Computed values

Measurements on CuAlS2 (I-42d) find a band gap of 3.49 eV (chalcopyrite, direct). At the rSCAN level, chalcopyrite CuAlS2 (I-42d) shows a theoretical minimum vertical band gap of 2.111 eV.

Experiment gives CdS (P63mc) a band gap of 2.42 eV (bulk). According to revPBE+D3(BJ), greenockite (CdS) (hexagonal wurtzite as starting point) has a theoretical minimum vertical band gap of 1.275 eV.

According to SCAN, KLiH2Te2 (Pm) has a theoretical minimum vertical band gap of 2.622 eV.

According to PBE0@PBE, K2TaSbO6 (P4/mmm) has a theoretical minimum vertical band gap of 3.726 eV.

At the HSE06@PBE level, Zr3Ge3N8 (R3) shows a theoretical minimum vertical band gap of 3.477 eV.

According to GW (G₀W₀@PBE), HfZrN2F2 (P-4m2) (+2% uniaxial strain along [110]) has a theoretical minimum vertical band gap of 4.829 eV.

When In0.5Ga0.5N (alloy, wurtzite, P63mc) is measured, the band gap is 1.75 eV (film, 295 K, optical absorption). At the HSE06@PBE level, InGaN2 (Cm) (+3% [100] uniaxial strain) shows a theoretical minimum vertical band gap of 1.132 eV.

According to GW (G₀W₀@LDA), KNbO3 (Pm-3m) (biaxial ε_∥ = -2%, (001) plane) has a theoretical minimum vertical band gap of 3.384 eV.

At the HSE level, SiGe (Pmma) (external pressure of 3 GPa) shows a theoretical minimum vertical band gap of 1.112 eV.

Experiment gives WMoS4 (alloy, P63/mmc) at ambient pressure a smallest direct gap of 1.92 eV (80 K, reflectance). According to HSE06@PBE, WMoS4 (P-6m2) (external pressure of 1.5 GPa) has a theoretical minimum vertical band gap of 2.191 eV.

As measured, InAs (wurtzite, P63mc) has a band gap of 0.44 eV (nanostructure, 300 K, polarized photocurrent spectroscopy). According to GGA-PBE, WZ InAs (cell parameters taken from InP) (remark: doubtful: the gap is so narrow that the bands may be crossed or inverted) has a theoretical minimum vertical band gap of 0.087 eV.

At the HSE06@PBE level, MgS (P63mc) shows a theoretical minimum vertical band gap of 4.500 eV.

At the HSE06@PBE level, InGaAlAs3 (Imm2) (cell parameters taken from InGaAlP3) shows a theoretical minimum vertical band gap of 1.916 eV.

At the GGA-PBEsol level, ScYAl2O6 (P-3m1) shows a theoretical minimum vertical band gap of 3.990 eV.

At the B3LYP level, Cd3HgSTe3 (Pmm2) (cell parameters taken from Zn3HgSTe3) shows a theoretical minimum vertical band gap of 1.509 eV.

At the r2SCANh level, In2Ga3PAs4 (R3m) shows a theoretical minimum vertical band gap of 0.901 eV.